Computed values

Compound, Space group, Case, Theory, V/N [Å^3/atom], experimental value
Cu2Al, "Cmcm, no. 63", -, BEEF-vdW, 13, -
HgGa2S2Se2, C2, -, r2SCAN, 24, -
LaFI2, P63/mmc, -, PBEsol+D3, 30, -
LaYTa2O8, "P2, no. 3", -, r2SCAN+rVV10, 13, -
ScNi, "Pm-3m, no. 221", -, PBEsol, 15, volume 15.94 Å³/atom (diffraction)
Pt2Cu3, "R-3m, no. 166", "biaxial ε_∥ = +1.2%, (0001) plane", vdW-DF-C09, 13, -
TiPt5, "Cmmm, no. 65", -, HISS, 15, -
ZrTi2Pd, "P4/mmm, no. 123", -, LDA, 17, -
AlPGeS, "P3m1, no. 156", -, optB88-vdW, 22, -
AgAl4, "R-3m, no. 166", -, HSE06, 17, -
LiSrP, R-3m, -, PET-OMat-S (machine-learned potential), 27, -
LaYO2H2, "P-4m2, no. 115", 2:2 superlattice, HSE12, 14, -
Ba4P2O, "Cmce, no. 64", "biaxial ε_∥ = -1%, (001) plane", PET-MAD-S 1.6 (machine-learned potential), 32, -
NbNi2Ga, "P4/mmm, no. 123", -, vdW-DF-cx, 13, -
InAl3PAs3, Pmm2, at 4 GPa, PET-OMat-S (machine-learned potential), 23, -
Cs3KAu2AsP, "Pm, no. 6", -, PET-OMat-S (machine-learned potential), 36, -